HSE06+D3 run on In2HfF6 (P-3m1) finished: theoretical band gap Eg = 1.8 eV
r2SCAN+rVV10 run on FeIn2S4 (P-3m1) (remark: without scattering by spins) finished: κph,a (300 K, r2SCAN BTE) = 5.37 W m-1 K-1, component of the lattice thermal conductivity tensor along b at 300 K (DFT-r2SCAN, BTE) = 5.37 W m-1 K-1, κph ∥ c (300 K, BTE, r2SCAN) = 0.85 W m-1 K-1, directionally averaged lattice thermal conductivity κl at 300 K for a monoisotopic composition (Peierls–Boltzmann equation, r2SCAN) = 3.89 W m-1 K-1, lattice thermal conductivity along the most conductive direction at 300 K (dispersion-corrected r2SCAN) = 5.4 W m-1 K-1; vs observed: FeIn2S4 (Fd-3m): thermal conductivity = 3.6 W/(m K) (polycrystal, 98% dense, 300 K, PPMS thermal transport option and laser flash)
DFT-HSE06 run on CdBe4Te5 (#119) finished: net magnetization = 0.0 Bohr magnetons per atom
optB86b-vdW run on germanium diselenide (#164) finished: mean atomic volume = 23 Å³ per atom
DFT-r2SCAN run on alpha-SrCr2O4, (010)-oriented surface finished: E_surf = 1.4 J m-2
G₀W₀@r2SCAN run on Li2Ca2Cu15 (R-3m), start: r²SCAN finished: quasiparticle renormalization factor Z at EF from G₀W₀ on top of r²SCAN = 0.71, band narrowing at EF from r2SCAN to G0W0 = 9 %, G0W0 occupied bandwidth (r2SCAN starting point) = 8.71 eV
DFT-r2SCAN run on Fe13Co3 (P4/mmm) finished: largest atomic magnetic moment = 2.84 μ_B, volume magnetization μ0M = 2.52 T, magnitude of the spin polarization at the Fermi level = 47 %, energy of the lowest non-ferromagnetic order relative to the ferromagnetic state = 195 meV per magnetic atom
r2SCAN+rVV10 run on HfZr2N4 (#63), (130)-oriented surface finished: E_surf = 1.9 J m-2
PBEsol, with HSE06's band energies run on MgZnS2 (#115) finished: acoustic-phonon resistivity share ρac/ρ for electrons (nearest 5%) = 5 %, momentum relaxation time τm of electrons = 42 fs, electron mobility μe along the most favorable axis, from full electron–phonon matrix elements = 300 cm2/V·s, abs(S) at ne = 10¹⁸ cm⁻³ (same model) = 260 μV K⁻¹, electron density-of-states effective mass (HSE06) = 0.23 m_e, electron mobility perpendicular to the c axis in a tetragonal, trigonal or hexagonal crystal = 300 cm2/V·s
Boltzmann equation in the hybrid HSE06 run on MgCd2ZnTe4 (#82) finished: wave-like tunneling fraction of κL at 300 K from the Boltzmann transport equation with HSE06 = 1.30 %, HSE06 Boltzmann-transport lattice thermal conductivity anisotropy (highest/lowest direction) at 300 K = 1.04, lattice thermal conductivity along the least conductive direction at 300 K (BTE, HSE06) = 5.24 W m-1 K-1, mode-averaged relative phonon linewidth ⟨Γ/ω⟩ (HSE06 + BTE, 300 K) = 1.22 %, average lattice thermal conductivity at 300 K (HSE06) = 5.4 W m-1 K-1
DFT-r2SCAN run on TiTaSbO6 (#2) finished: mean atomic volume = 12 Å³ per atom
DFT-r2SCAN run on SiO2 (P6222) finished: net magnetization = 0.0 Bohr magnetons per atom
r2SCAN+DMFT at 600 K with a fixed double counting, paramagnetic, from the conductivity under 0.5 eV run on manganese monogermanide (#198) finished: DMFT plasma energy from the partial conductivity sum rule with a cutoff of 0.5 eV = 3.19 eV
harmonic phonons in HSE06 (with PBEsol+U's Born charges) run on α-copper(II) orthovanadate finished: first moment of the normalized HSE06 phonon DOS = 392 cm-1, harmonic ZPVE at the HSE06 level = 72.9 meV per atom, HSE06-calculated lowest vibrational frequency among modes that double the unit cell (negative for an unstable mode) = 30 cm-1, upper limit of the phonon spectrum calculated with HSE06 = 1011 cm-1, O mean force constant ⟨F⟩ from HSE06 = 263 N/m, HSE06 oxygen phonon band center = 457 cm-1
DFT-HSE06 run on Ba2GaGeP (#11) finished: enthalpy of formation = -0.8 eV per atom
DFT-r2SCAN run on Cu2Ga2SeS3 (C2) finished: K0 = 82 GPa
r2SCAN+rVV10 run on La3GaO6 (Cmc21) finished: K0 = 129 GPa
DFT-PBEsol run on calcium stannate (#148), temperature: 300, grain: 20 finished: largest eigenvalue of the κl tensor at 300 K (Peierls–Boltzmann equation, DFT-PBEsol) = 12.25 W m-1 K-1, average lattice thermal conductivity of the isotopically pure crystal at 300 K (BTE, PBEsol) = 11.13 W m-1 K-1, four-phonon scattering fraction for heat-carrying phonons at 300 K (BTE, PBEsol) = 4.0 %, Λ50 (PBEsol phonon BTE, 300 K) = 67.5 nm, PBEsol lattice thermal conductivity κa at T = 300 K from the Peierls–Boltzmann equation = 12.25 W m-1 K-1, PBEsol phonon thermal conductivity in the b direction at 300 K from Boltzmann transport theory = 12.25 W m-1 K-1; vs observed: CaSnO3 (Pnma): thermal conductivity = 0.0327 W/(cm K) (318.7 K, specimen density 5.08 g/cm3, 0.57% water absorption)
r2SCAN+rVV10 run on ZnAl10O16 (#160) finished: shear modulus μ = 115 GPa, Young's modulus = 293 GPa
Boltzmann equation in the hybrid HSE06 run on Magnéli phase tetravanadium heptoxide (remark: without scattering by spins) finished: HSE06 Boltzmann-transport lattice thermal conductivity anisotropy (highest/lowest direction) at 300 K = 1.34, lattice thermal conductivity along the least conductive direction at 300 K (BTE, HSE06) = 10.34 W m-1 K-1, average lattice thermal conductivity at 300 K from the Boltzmann transport equation (HSE06) = 12.06 W m-1 K-1
DFT-r2SCAN run on LaNi4Cu (#187), (30-31)-oriented surface finished: E_surf = 1.8 J m-2
Boltzmann equation in the hybrid HSE06 run on calcite-type indium borate (#167), temperature: 300 finished: average lattice thermal conductivity at 300 K from the Boltzmann transport equation (HSE06) = 15.99 W m-1 K-1, lattice thermal conductivity along the least conductive direction at 300 K (BTE, HSE06) = 15.95 W m-1 K-1, HSE06 Boltzmann-transport lattice thermal conductivity anisotropy (highest/lowest direction) at 300 K = 1.01, mode-averaged relative phonon linewidth ⟨Γ/ω⟩ (HSE06 + BTE, 300 K) = 1.11 %, wave-like tunneling fraction of κL at 300 K from the Boltzmann transport equation with HSE06 = 1.75 %
r2SCAN+U+rVV10 run on BaMn4Cl12 (#204) finished: largest atomic magnetic moment = 4.22 μ_B, volume magnetization μ0M = 0.51 T, magnitude of the spin polarization at the Fermi level = 100 %, energy of the lowest non-ferromagnetic order relative to the ferromagnetic state = 47 meV per magnetic atom
DFT-HSE06 run on Ca2Al2O5 (Ima2) finished: theoretical Eg^dir = 5.32 eV
DFT-r2SCAN run on LaCuSi (P63/mmc) finished: r2SCAN resistivity of a square wire of width 8 nm at 300 K, including any spin-orbit correction = 68.3 μΩ-cm, r2SCAN Drude scattering time τ of electrons at 300 K, including any SOC correction = 17.7 fs, phonon-limited resistivity at 77 K from the Ziman formula (r2SCAN, including any spin-orbit correction) = 7.76 μΩ-cm, unscreened free-carrier plasma energy (r2SCAN meta-GGA, any SOC correction included) = 2.37 eV, temperature coefficient of resistivity (TCR) due to electron-phonon scattering at 300 K = 0.364 % per K, resistivity anisotropy ρ_max/ρ_min (r2SCAN, with any spin-orbit correction) = 3.69
optB86b-vdW run on Y2InSn3 (#38) finished: mean atomic volume = 26 Å³ per atom
DFT-PBEsol run on CaPtSi3 (I4mm) finished: net magnetization = 0.0 Bohr magnetons per atom
r2SCAN+rVV10 run on Hf2SiSe2 (#166) finished: enthalpy of formation = -1.1 eV per atom
DFT-r2SCAN run on BaGe3O4 (#190) finished: maximum directional lattice thermal conductivity at 300 K from the Boltzmann transport equation with r2SCAN = 12.98 W m-1 K-1
Meep, on r2SCAN run on MnCo (Pm-3m) finished: wire-grid polarisation extinction ratio for 365 nm light = 38.3 dB, wire grid polarizer transmission (365 nm) = 67 %
DFT-r2SCAN run on Ca3Ga2Ge4O14 (C2) finished: κph,a (300 K, r2SCAN BTE) = 1.35 W m-1 K-1, component of the lattice thermal conductivity tensor along b at 300 K (DFT-r2SCAN, BTE) = 1.20 W m-1 K-1, κph ∥ c (300 K, BTE, r2SCAN) = 1.60 W m-1 K-1, MFP below which phonons contribute 50% of κ_lat at 300 K (r²SCAN, BTE) = 1.9 nm, directionally averaged lattice thermal conductivity κl at 300 K for a monoisotopic composition (Peierls–Boltzmann equation, r2SCAN) = 1.38 W m-1 K-1, four-phonon (4ph) share of scattering among the phonons responsible for heat transport at 300 K from the Peierls–Boltzmann equation in r2SCAN = 29.5 %
r2SCAN+U run on Sr2MnSbO6 (#87) finished: net magnetization = 0.4 Bohr magnetons per atom